DFT results

* ordered WS0.75Se1.25 (P3m1), (0001) biaxial strain, ε = +2.4%: r2SCAN+D3(BJ) (remark: without LO-TO splitting) highest-frequency Γ mode without LO–TO splitting 411 cm-1
* YMg2Si2 (P4/mmm), (001) biaxial strain, ε = +0.8%: mBEEF atomic volume 20.2 A^3/atom
* Ti4O (Pm-3m): LDA near-Fermi-level density of states (DOS, window half-width ≈ 0.2 eV) 0.795 states/eV per atom
* Sn5GeSi3C3 (Cm): HSE06 calculated energy gap 0.00 eV
* AgSrP (P-6m2), fixed SrPdP cell: PBEsol ab-plane ρ × λ 23.99 10⁻¹⁶ Ω m², ρλ along the c-axis 37.86 10⁻¹⁶ Ω m²
* InAlP2 (P3m1), at 2 GPa: r2SCAN min. optical phonon freq. at Γ (imag. as negative) 78.05 cm-1, directionally averaged lattice thermal conductivity κ_L at room temperature 45.35 W/m-K, κ_lat ⊥ c at room temperature 51.55 W/m-K, c-axis κ_lat at room temperature 32.94 W/m-K, directionally averaged lattice thermal conductivity at room temperature without isotope scattering 45.53 W/m-K
* HfZr3V4Sn4 (Amm2): PBEsol formation energy per atom -0.31 eV per atom
* ZnAg3La4 (P4/mmm), under 8 GPa pressure: AM05 near-Fermi-level density of states (DOS, window half-width ≈ 0.2 eV) 0.992 states/eV per atom
* zirconium(IV) silicate (I41/amd): r2SCAN lattice parameter along the a axis 6.623 Å, unit-cell parameter c 5.996 Å, calculated density 4.629 g/cm3, average nearest-neighbor distance 1.710 Å, average bond length from Zr to its 8 closest atoms 2.206 Å; vs experiment: a = 6.605, c = 5.998 Å (synchrotron powder X-ray diffraction), density = 4.69 g/cm³ (zircon, 298 K)
* Au2PtCa (P4/mmm): MACE-MPA-0 (machine-learned potential) B_0 111 GPa
* CsVS2 (C2/c), on the lattice of CsVSe2: PBEsol magnetization M 0.11 μB/atom
* AgCuLa2Mg2P4 (Cm): r2SCAN lattice parameter along the a axis 15.73 Å, unit-cell parameter b 4.207 Å, unit-cell parameter c 7.290 Å, calculated density 4.829 g/cm3, average nearest-neighbor distance 2.603 Å, β (conventional cell) 117.6 degrees
* calcium zirconium trioxide (R3c): HSE06 calculated smallest direct gap 6.229 eV
* ordered Ta0.25Nb0.75PO (Cm): r2SCAN formation energy per atom -1.32 eV per atom
* YSc2In2N5 (Cm): PBEsol atomic volume 12.4 A^3/atom
* Mo2RhAl9 (P312): PBEsol formation energy per atom -0.29 eV per atom